First-principles data

## Ga2Al3As2P3 (space group Cm)
PBE results
mean distance from P to its 4 nearest neighbours: 2.396 Å

## Al2Cu (space group P-3m1), neutral Cu interstitial (Cu_i), in the copper-rich limit, using a cell of 27 atoms
MACE-MPA-0 (machine-learned potential) results
formation energy: 1.3 eV

## trigonal PtBi2(10-10) (space group P31m), film 5.8 angstroms in thickness
PBE results
density of states within about 0.2 eV of the Fermi level: 0.704 states/eV per atom

## GeSi5 (space group P21/m)
PBEsol results
formation energy: 0.0 eV per atom

## chalcopyrite BeSnP2
PBE results
formation energy: -0.2 eV per atom

## HfZrS2TeSe, 2D form
PBEsol results
remark: doubtful: it includes the strain energy of another functional's geometry
energy of mixing from HfZrS2Se2 and HfZrS2Te2 as such sheets: 4.252 meV/atom

## Cs2SnI6 (space group Fm-3m), (111) surface, 20.9 Å film
PBE results
calculated smallest direct gap: 0.407 eV

## Ni (space group Fm-3m)
PBE results
magnetic moment: 0.6 μB per atom
expt.: saturation moment per atom = 0.6 μB (bulk value)

## β-Ti3Au
PBEsol results
density of states within about 0.4 eV of the Fermi level: 1.079 states/eV per atom

## Ga2InPAs2(100) (space group I-4m2), film 6.1 angstroms in thickness
PBEsol results
ionization energy: 4.9 eV

## TiO2(001) (space group Pnma), film 18.0 angstroms in thickness
r2SCAN results
calculated band gap: 3.0 eV
expt.: bulk TiO2 (phase not stated): band gap = 3.01 eV

## CoPt2NiSi4 (space group Pm), Pd substituting for Ni, 1 in 4
PBE results
lattice constant a: 5.364 Å
lattice constant b: 3.479 Å
lattice constant c: 5.930 Å
mean distance from the doped site to its 10 nearest neighbours: 2.622 Å
change in volume per atom: 1.287 %

## GaAs(110), film 10.1 angstroms in thickness
r2SCAN results
ionization energy: 5.2 eV
expt.: ionisation energy = 5.56 eV ((110) face)

## KNaNb2O6 (space group R3)
SevenNet-l3i5 (machine-learned potential) results
shear modulus (Hill average): 22.28 GPa
Young's modulus (Hill average): 62.58 GPa
highest zone-centre vibration of the computed cell: 883.2 cm⁻¹
energy of mixing from NaNbO3 and KNbO3 in the R3c structure: 11.02 meV/atom
Poisson's ratio (Hill average): 0.404
longitudinal speed of sound in a polycrystal: 5.699 km/s
expt.: K0.5Na0.5NbO3 (alloy, Amm2): Young's modulus = 102 GPa (298 K, poled ceramic, constant field); KNaNb2O6 (alloy, Amm2): shear modulus = 45.47 GPa (98% dense, resonant ultrasound spectroscopy)

## YSc5N6 (space group P-3m1), neutral N vacancy (site 2 of 3), 36-atom cell
PBEsol results
density of states within about 0.4 eV of the Fermi level: 0.142 states/eV per atom

## Hf4ZrSe10 (space group C2/m), sheet, 2 layers
PBE+D3(BJ) results
ionization energy: 5.4 eV